Calculated properties

Calculations on niobium disulfide (NbS₂) in No. 194 (-2% [112̄0] uniaxial strain) with rVV10 yield an average volume per atom of 20 A^3/atom.
With TM, we obtain for Pt₃Fe₃Cu₂ in No. 65 (remark: doubtful: it includes the strain energy of another functional's geometry) a formation enthalpy of -0.1 eV atom⁻¹.
Calculations on Cs₃K₂AuAs₂ in No. 166 with PET-OMat-S (machine-learned potential) yield a lowest zone-center optical phonon frequency (negative if imaginary) of 28.68 cm^-1.
Calculations on 8H-zinc sulfide (+1.2% (112̄0) biaxial strain) with DFT-PBEsol yield a hole eff. mass (directional harmonic avg.) of 0.417 m_0, a strain-induced change in total energy of 2.154 meV/atom and a mean in-plane stress (negative in compression) of 1.655 GPa. In experiments on unstrained ZnS (wurtzite, P63mc), the hole mass is 0.6 m_e.
With DFT-PBEsol, we obtain for Ca₃Hg in No. 63 an average volume per atom of 34 A^3/atom.
Calculations on SrGaTaO₅ in No. 15 with DFT-PBEsol (remark: without LO-TO splitting) yield an ω_max(Γ) of 901 cm^-1.
With DFT-r2SCAN, we obtain for Pb₃SnSe₄ in No. 12 (at 2 gigapascals) an average volume per atom of 28 A^3/atom.
With OFR2, we obtain for Co₂PtNi in No. 123 (-0.8% (001) biaxial strain) a magnetic moment of 1.2 μ_B/atom.
With DFT-PBEsol, we obtain for PdIn in No. 221 (+1.2% (110) biaxial strain) a reflectance at 589 nm of 49.71 %, an index of refraction at 589 nm of 1.824, a k at 589 nm of 2.556, an index of refraction at 193 nm of 1.401 and a k at 193 nm of 2.231.
Calculations on FePt₃ in No. 63 with DFT-PBEsol (remark: not the ground state) yield an average volume per atom of 14 A^3/atom. Experiment gives FePt3 (Pm-3m) a volume of 14.42 Å³/atom (diffraction).
Calculations on Ti₂Fe in No. 139 (+1% (110) biaxial strain) with EAM (force field) (remark: doubtful: it relaxed to a cell whose proportions differ from the given one's by over 8%) yield an average volume per atom of 15 A^3/atom.
Calculations on CdHgSeTe in No. 160 with PET-OMat-S+D3(BJ) (machine-learned potential) (remark: without LO-TO splitting) yield an ω_max(Γ) of 174 cm^-1.
Calculations on CeNi2In in Fm-3m with AM05 yield a formation enthalpy of -0.3 eV atom⁻¹.
With HISS, we obtain for Ca₃BeN₂O in No. 123 an elastic Debye temperature θ_D of 577.8 K.
With DFT-PBEsol, we obtain for perovskite rubidium calcium hydride a hole eff. mass (directional harmonic avg.) of 1.311 m_0.
With DFT (LDA), we obtain for RePd₆Au₂ in No. 12 a density of states within about 0.2 eV of the Fermi energy of 1.161 states/eV per atom.